DFT results

At the DFT-HSE06 level, CaAuAl (space group P-62m) (remark: doubtful: it includes the strain energy of another functional's geometry) shows a formation energy of -0.63 eV atom⁻¹. At the r²SCAN+D3(BJ) level, In4GaP5 (space group I-4m2) shows a formation energy of -0.38 eV atom⁻¹. At the DFT-r2SCAN level, Ta3Ir2PdGaAlIn (space group Pm) shows a formation energy of -0.49 eV atom⁻¹. At the DFT-HSE06 level, Sc4Li2Al3Ga (space group Amm2) shows a formation energy of -0.34 eV atom⁻¹. According to DFT (LDA), Ba3Sr3Bi2SbCl3 (space group Cm) (remark: doubtful: it includes the strain energy of another functional's geometry) has a formation energy of -1.59 eV atom⁻¹. At the DFT-PBEsol level, ReB2-type ruthenium diboride shows a formation energy of -0.30 eV atom⁻¹. According to DFT-PBEsol, TiTa5Pt2 (space group P-4m2) has a formation energy of -0.50 eV atom⁻¹. At the DFT-HSE06 level, Ca3Sn (space group P63/m) (remark: doubtful: it includes the strain energy of another functional's geometry) shows a formation energy of -0.48 eV atom⁻¹. At the DFT-PBEsol level, Rb4KF5 (space group I4/m) shows a formation energy of -2.67 eV atom⁻¹. According to DFT-HSE06, Ca2ZnNSb (space group P21/m) has a formation energy of -0.81 eV atom⁻¹. According to vdW-DF2, MnWIr6 (space group P-6m2) (remark: not the ground state) has a formation energy of -0.23 eV atom⁻¹. At the GAM level, Al3B2As5 (space group Imm2) shows a formation energy of 0.31 eV atom⁻¹. At the DFT-r2SCAN level, Ti6CoSe2 (space group P-62m) shows a formation energy of -0.72 eV atom⁻¹. As measured, ZnAl2O4 (Fd-3m) has a formation enthalpy of -2071 kJ/mol (298 K). At the r²SCAN+D3(BJ) level, zinc aluminate spinel (remark: doubtful: it includes the strain energy of another functional's geometry) shows a formation energy of -2.98 eV atom⁻¹. At the DFT-HSE06 level, Pd4NiIn5 (space group P4/mmm) (remark: doubtful: it includes the strain energy of another functional's geometry) shows a formation energy of -0.61 eV atom⁻¹. At the DFT-PBEsol level, MgCd2Ga (space group Cmcm) shows a formation energy of -0.04 eV atom⁻¹. At the rSCAN level, TaFeP (space group Pnma) (remark: doubtful: it includes the strain energy of another functional's geometry) shows a formation energy of -0.75 eV atom⁻¹. At the PET-OMAD-S (machine-learned potential) level, PbSnSe2 (space group Cmmm) shows a formation energy of -0.48 eV atom⁻¹. At the DFT-HSE06 level, Sc4HfCu5 (space group P4/mmm) (remark: doubtful: it includes the strain energy of another functional's geometry) shows a formation energy of -0.22 eV atom⁻¹. In the lab, LiAlO2 (P41212) shows a formation enthalpy of -1190 kJ/mol (298 K, Kubaschewski's thermochemical tables). According to LAK, delta-lithium aluminium oxide (remark: doubtful: it includes the strain energy of another functional's geometry) has a formation energy of -2.97 eV atom⁻¹. According to DFT-HSE06, a two-dimensional structure of Bi2SbGaTe6 (space group Pm) (1-layer slab) (remark: doubtful: it includes the strain energy of another functional's geometry) has a formation energy of -0.19 eV atom⁻¹. According to DFT-r2SCAN, Al3In3PAs5 (space group P1) has a formation energy of -0.50 eV atom⁻¹. According to DFT-HSE06, Sn6SiGe3 (space group Imm2) has a formation energy of 0.10 eV atom⁻¹. According to rev-vdW-DF2, Zr4TaN4 (space group I4/m) (remark: doubtful: it includes the strain energy of another functional's geometry) has a formation energy of -1.76 eV atom⁻¹. According to PET-OMat-S (machine-learned potential), MnRh5Cu2 (space group I4/mmm) has a formation energy of -0.03 eV atom⁻¹. According to HSE06+D3(BJ), HfZr3S8 (space group P2/m) (remark: doubtful: it includes the strain energy of another functional's geometry) has a formation energy of -1.86 eV atom⁻¹. At the DFT-PBEsol level, BaZn2Sb2 (space group P4/nmm) shows a formation energy of -0.48 eV atom⁻¹. According to PET-OMat-S (machine-learned potential), PdNi2P (space group Cmcm) has a formation energy of -0.49 eV atom⁻¹. At the PET-OMat-S (machine-learned potential) level, CdSn3Se4 (space group R-3m) shows a formation energy of -0.45 eV atom⁻¹. At the vdW-DF-C09 level, Hf2ZrSnS8 (space group Pm) (remark: doubtful: it includes the strain energy of another functional's geometry) shows a formation energy of -1.47 eV atom⁻¹. According to DFT-HSE06, NiTeS2 (space group R-3m) (remark: doubtful: it includes the strain energy of another functional's geometry) has a formation energy of -0.07 eV atom⁻¹. At the DFT-PBEsol level, Y3SnGe3 (space group Cmcm) shows a formation energy of -0.88 eV atom⁻¹.